Calculated properties

As₂TeSe₂ in Cmc2₁
functional: r2SCAN+rVV10
formation energy: -0.1 eV atom⁻¹

MgRh₆P₄ in P-6m2
functional: DFT-r2SCAN
volume: 14 Å3/atom
expt.: volume = 13.69 Å³/atom (diffraction)